| crystal | symmetry | case | functional | remark | result | measured |
|---|---|---|---|---|---|---|
| Sn2STe | R-3m | at 2 GPa | DFT-LDA | - | volume 25.7 Å³/atom | - |
| zinc blende BeS | - | ε_[001] = -1%, uniaxial | M06-SX | - | volume 14.2 Å³/atom | - |
| orthorhombic CdZnSr2Ba2 | Amm2 | - | DFT (PBEsol) | - | calculated band gap 0.00 eV | - |
| trigonal MoHfN2 | P312 | - | PET-OMat-S (machine-learned potential) | without LO-TO splitting | top optical phonon 573 cm-1 | - |
| rhombohedral CrBaF6 | R-3m | at 8 gigapascals | r2SCAN meta-GGA | - | spin polarisation near the Fermi level 100 %; largest spin moment on one atom 1.763 μB | - |
| orthorhombic NbW2 | Cmmm | constrained to the W2Re lattice | HSE06 hybrid DFT | without LO-TO splitting | top optical phonon 291 cm-1 | - |
| hexagonal Co2CuAgO4 | P-6m2 | constrained to the AgCuFe2O4 lattice | HSE06 hybrid DFT | - | calculated band gap 2.13 eV | - |
| trigonal Cs2TeO3 | P321 | - | DD-r2SCANH | - | calculated band gap 6.38 eV | - |
| tungstenite (WS2) | P63/mmc | applied [0001]–[1-100] shear of +6.75% | PET-MAD-S 1.6+D3(BJ) (machine-learned potential) | without LO-TO splitting | top optical phonon 424 cm-1 | unstrained WS2 (P63/mmc): highest zone-centre phonon 438.3 cm⁻¹ (powder, 300 K, infrared reflectance) |
| tetragonal ZrMgBaSe4 | P4/nbm | +2.4% (001) biaxial strain | optB88-vdW | - | calculated smallest direct gap 2.473 eV | - |
| Pt5In | P-62m | - | PET-OMat-S (machine-learned potential) | without LO-TO splitting | top optical phonon 173 cm-1 | - |
| CuPS3 | P42/mnm | at 4 GPa | DD-RSH-CAM | - | calculated band gap 2.43 eV | CuPS3 (P42/mnm) at ambient pressure: band gap 2.2 eV (298 K, UV-vis diffuse reflectance) |
| monoclinic La6SbAs2Te3 | C2/m | - | N12 | - | calculated band gap 0.00 eV | - |
| AlB2N3 | P3m1 | +1% biaxial strain in the (11-20) plane | G0W0+BSE | - | refractive index at 589 nm with excitons 2.205 | - |
| rhombohedral Al2GaInN4 | R-3m | +1% (0001) biaxial strain | PET-OMat-S (machine-learned potential) | - | volume 10.1 Å³/atom | - |
| orthorhombic CdNa2Br4 | Cmmm | - | r2SCAN meta-GGA | - | static permittivity 6.1 | - |
| rhombohedral Bi2ZrCa | R-3m | ε_[1-100] = +2.4%, uniaxial | HSE06 hybrid DFT | - | density of states within about 0.2 eV of the Fermi level 0.179 states/eV per atom; mean Fermi velocity 6.315 10⁵ m/s; energy relative to the unstrained cell 2.942 meV/atom; uniaxial stress, positive in tension 1.389 GPa | - |
| monoclinic KRbO2 | C2/c | - | DFT (PBEsol) | - | elastic Debye temperature 252.2 K | - |
| orthorhombic ZnLi2 | Cmcm | - | r2SCAN meta-GGA | without LO-TO splitting | top optical phonon 421 cm-1 | - |
| cubic RuTiWV | F-43m | - | PET-OMAD-S (machine-learned potential) | without LO-TO splitting | top optical phonon 296 cm-1 | - |
| hexagonal InPd5 | P-62m | - | MACE-MPA-0 (machine-learned potential) | - | elastic constant C44 38.55 GPa; Poisson's ratio (Hill average) 0.361; longitudinal speed of sound in a polycrystal 4.261 km/s; transverse speed of sound in a polycrystal 1.985 km/s; elastic Debye temperature 262.8 K | - |
| Ta3TeS | Cmcm | - | r2SCAN+D3(BJ) | - | energy of formation -0.55 eV/atom | - |
| rhombohedral ZnSiN2 | R3m | (10-10)-plane biaxial strain: -1.5%, cell clamped out of plane | HSE06+D3(BJ) | - | calculated smallest direct gap 2.204 eV | - |
| orthorhombic TaGe | Cmcm | constrained to the HfGe lattice | HSE06 hybrid DFT | doubtful | mean Fermi velocity 6.168 10⁵ m/s | - |
| Al5P2AsN2 | I-4m2 | - | PET-MAD-S 1.6 (machine-learned potential) | - | shear modulus (Hill average) 63.63 GPa; Young's modulus (Hill average) 161.9 GPa; elastic constant C11 210.1 GPa; elastic constant C12 67.66 GPa; elastic constant C13 91.99 GPa; elastic constant C33 150.7 GPa | - |
| Zn6S5Te | Cm | - | vdW-DF | doubtful: it includes the strain energy of another functional's geometry | energy of formation -0.83 eV/atom | - |
| tetragonal Hg5SeTe4 | I-4m2 | - | PET-OMat-S (machine-learned potential) | - | lowest optical phonon at the zone centre (negative if imaginary) 20.37 cm⁻¹ | - |
| tetragonal CuRhMg4 | I422 | - | MS-B86bl | doubtful: it includes the strain energy of another functional's geometry | energy of formation -0.28 eV/atom | - |
| tetragonal Al4Zn3Sr2Si | P-4m2 | - | r2SCAN meta-GGA | - | energy of formation -0.30 eV/atom | - |
| monoclinic CdZn2MgS3Se | Cm | - | r2SCAN+D4 | - | calculated band gap 2.06 eV | - |
| hexagonal Ag2Tl2SeTe | P-6m2 | - | DFT (PBEsol) | - | elastic constant C44 16.02 GPa; Poisson's ratio (Hill average) 0.331; longitudinal speed of sound in a polycrystal 2.627 km/s; transverse speed of sound in a polycrystal 1.321 km/s; elastic Debye temperature 147.7 K | - |
| cubic ScLuLa6O2 | Fm-3m | +1% (001) biaxial strain | WC | - | density of states within about 0.2 eV of the Fermi level 0.918 states/eV per atom | - |